Simulation summary

GdScO₃ (gadolinium scandate) (P3m1); SevenNet-0 (machine-learned potential) (remark: without LO-TO splitting); maximum zone-center phonon frequency (no LO-TO splitting): 560 cm^-1 [experimental value: GdScO3 (Pnma): highest zone-centre phonon 669 cm⁻¹ (single crystal, polarized Raman scattering at room temperature)]
CuCoAl₂ (P4/mmm), +1.6% uniaxial strain along [110]; MACE-MPA-0 (machine-learned potential); wavenumber of the lowest-lying optical phonon at the Brillouin zone centre (negative if imaginary): 125.8 cm^-1
BiTaSc₂O₈ (I-4), on the lattice of Sc2TaNbO8; DFT-PBEsol; directionally averaged hole effective mass (harmonic mean): 1.524 m0
Zn₂Pb₃Mg₃S₈ (C2/m); DFT (r2SCAN); mass per unit volume: 5.360 g/cm³; avg. NN distance r_NN: 2.590 Å; a-axis lattice constant: 25.16 Å; unit-cell parameter b: 3.784 Å; c: 7.082 Å; cell angle beta (conventional cell): 96.15 degrees